Computed values

compound & space group & system & theory & remark & result & measured \\
\hline
NaFeO6Br & P312 & on the lattice of NaFeO6I & TASK & - & theoretical band gap 0.00 eV & - \\
monoclinic Ge$_2$BiSbSe$_5$ & Cm & - & PBEsol & - & formation enthalpy -0.24 eV atom⁻¹ & - \\
monoclinic NaYAs$_2$O$_7$ & C2 & uniaxial strain ε = -2% along [100] & HSE06 & - & theoretical lowest direct bandgap 5.898 eV & - \\
YHfPt4Si2 & P-6m2 & - & PET-OMat-S (machine-learned potential) & - & G$_{Hill}$ 59.62 GPa; polycrystalline Young's modulus (Hill) 159.1 GPa; elastic constant C$_{11}$ 257.8 GPa; elastic constant C$_{12}$ 171.3 GPa; elastic constant C$_{13}$ 97.62 GPa; elastic constant C$_{33}$ 215.8 GPa & - \\
rhombohedral Ca$_3$Al$_2$Te$_6$ & R3 & -3% (0001) biaxial strain & PBEsol & - & out-of-plane strain normal to (0001) 1.786 % & - \\
trigonal SrAg$_2$Se$_2$ & P$\bar{3}$m1 & - & MACE-MPA-0 (machine-learned potential) & - & lowest zone-centre optic mode frequency (negative when imaginary) 49.70 cm^-1 & - \\
monoclinic Ba$_4$FeCoO$_6$ & C2/m & - & HISS & doubtful & electron effective mass m* 0.50 m0 & - \\
Ga2Te5 & I4/m & +2.4% uniaxial strain along [001], other dimensions held & AM05 & - & strain energy 3.063 meV/atom; uniaxial normal stress (compression negative) 1.325 GPa & - \\
monoclinic Cd$_4$Zn$_2$SeS$_3$Te$_2$ & C2 & -4.5% biaxial strain parallel to (001), zero out-of-plane strain & HSE06 & - & theoretical band gap 1.76 eV & - \\
tetragonal Zn$_3$InO$_4$ & I$\bar{4}$2m & - & r2SCAN & - & formation enthalpy -1.48 eV atom⁻¹ & - \\
tetragonal Ru$_2$NiAl$_3$ & P4/mmm & - & SevenNet-0 (machine-learned potential) & - & average volume per atom 13.0 Å3/atom & - \\
tetradymite Bi$_2$Te$_2$S & - & strained +1.2% in shear between [11$\bar{2}$0] and [0001] & HSE06 & - & theoretical band gap 0.74 eV & unstrained Bi2Te2S (R-3m): band gap = 0.22 eV (polycrystal, from the Seebeck coefficient against temperature) \\